| compound | symmetry | system | functional | remark | result | expt. |
|---|---|---|---|---|---|---|
| Na2LiTlI4 | Cmmm | +0.5% biaxial strain in the (010) plane | LDA | - | theoretical direct band gap 3.040 eV | - |
| calcium tellurate | P2/c | - | PBEsol | - | formation energy per atom -1.84 eV per atom | - |
| LaSc₂O₄I | P4/mmm | - | MACE-MPA-0 (machine-learned potential) | without LO-TO splitting | ω_max(Γ) 515 cm-1 | - |
| WPt₃S₈ | P3̄m1 | - | r2SCAN+rVV10 | - | cell volume per atom 18.9 A^3/atom | - |
| KAlS₂ | I4̄2d | - | DSH | - | theoretical direct band gap 5.896 eV | - |
| Cu2CdSiSe4 | I-42m | - | PET-OMat-S+D3(BJ) (machine-learned potential) | - | cell volume per atom 22.1 A^3/atom | - |
| CrB | Cmcm | - | SCAN+rVV10 | - | cell volume per atom 8.2 A^3/atom | volume = 8.50 Å³/atom (diffraction) |
| C15 ZrCr₂ | - | - | HSEsol | - | cell volume per atom 14.3 A^3/atom | volume = 15.65 Å³/atom (diffraction) |